Calculated properties

- MnPd2In (space group Fm-3m), (110) surface, 6.7 Å film: HSE06 computed energy gap 0.00 eV
- θ-Al2O3 (space group C2/m), (001) surface, 10.9 Å film: PBEsol conduction band minimum below the vacuum level 3.85 eV; vs expt.: Al2O3 (phase not stated): electron affinity 1.35 eV
- FrKScAgCl6 (space group F-43m): PET-MAD-S 1.6 (machine-learned potential) Hill-averaged shear modulus GH 13.49 GPa, E_VRH 35.42 GPa, frequency of the highest optical mode at Γ in the computed cell 292.1 1/cm, VRH Poisson's ratio 0.313, isotropic aggregate VP 3.661 km/s, isotropic aggregate VS 1.910 km/s
- Cs2ZnSnTe4 (space group I-42m): DD-PBE0 computed largest eigenvalue gap in the neighborhood of the Fermi level 1.877 eV, computed occupied-unoccupied gap 1.877 eV
- hexagonal ZrO (space group P-62m): PBEsol average volume per atom 12.6 Å³ per atom; vs expt.: ZrO (Fm-3m): volume 12.33 Å³/atom (diffraction)
- Y3Sc7 (space group C2/m), (110) slab, 9.0 Å thick: LDA (remark: doubtful: it includes the strain energy of another functional's geometry) surface energy 1.29 J/m2
- SrAl2Te4 (space group Cccm), Si replacing Al, site fraction 1/8: r2SCAN substitution energy 2.15 eV
- Pb2HfSnO6 (space group R3), Al substituting for Pb (site 1 of 2), 1 in 6: HSE06 (remark: doubtful: it includes the strain energy of another functional's geometry) substitution energy -1.31 eV
- Sr2Ir (space group Fm-3m): PBEsol DOS near EF (about ±0.2 eV) 0.876 states/eV per atom, average vF 3.621 10⁵ m/s
- K2TlPO4 (space group Imm2), (100) slab, 5.7 Å thick: HSE06 mean NN distance 1.894 Å, film thickness t from the outermost nuclear positions 3.790 Å, shortest interatomic distance 1.534 Å
- CaAg4Zn2 (space group I4/mmm): PET-OMat-S (machine-learned potential) Hill-averaged shear modulus GH 11.01 GPa, E_VRH 31.37 GPa, c11 80.58 GPa, c12 76.97 GPa, c13 48.26 GPa, c33 122.2 GPa
- RbAlPH (space group P63mc), As replacing P, site fraction 1/18: r2SCAN substitution energy 0.07 eV
- ZnSnSb2 (space group I-42d): LDA Hill-averaged shear modulus GH 26.91 GPa, E_VRH 68.55 GPa, c11 75.46 GPa, c12 38.78 GPa, c13 37.55 GPa, c33 75.91 GPa
- NaLiTe (space group Pnma), (100) slab, 11.4 Å thick: vdW-DF2 ionization potential 5.36 eV
- Ag3NbSe2Te2 (space group Cmm2), Cd replacing Ag (site 2 of 2), site fraction 1/12: HSE06 (remark: doubtful: it includes the strain energy of another functional's geometry) substitution energy 0.40 eV
- Pd6Cu2Ge (space group C2/m), (001) slab, 15.4 Å thick: HSE06 computed energy gap 0.00 eV
- GeSc2Te4 (space group I-4m2), (100) slab, 8.8 Å thick: PBEsol conduction band minimum below the vacuum level 4.21 eV
- KLiPdCl6 (space group P312), (11-20) slab, 6.3 Å thick: HSE06 computed energy gap 3.28 eV
- MgAl2O4 (space group I41/amd), Pd replacing Mg, site fraction 1/4: r2SCAN unit-cell edge length a 5.787 Å, c lattice constant 8.067 Å, mean distance between the dopant and its 4 nearest neighbours 2.063 Å, ΔV/V (per-atom volumes) 2.496 %
- Sr2AuIn3 (space group Cm), (010) slab, 7.3 Å thick: HSE06 (remark: doubtful: it includes the strain energy of another functional's geometry) surface energy 0.74 J/m2
- TiAgAl2 (space group P4/mmm), neutral Ti antisite on the Ag site, periodic cell with 32 atoms: SCAN DOS near EF (about ±0.4 eV) 0.548 states/eV per atom
- In2Ga2BAs5 (space group Cm): PBEsol lowest zone-centre optic mode frequency (negative when imaginary) 43.17 1/cm
- TiTa4Mo5 (space group P4/mmm), (110) slab, 6.8 Å thick: r2SCAN surface energy 2.82 J/m2
- BaZn3Ga (space group I4mm), (100) slab, 4.5 Å thick: r2SCAN DOS near EF (about ±0.2 eV) 0.606 states/eV per atom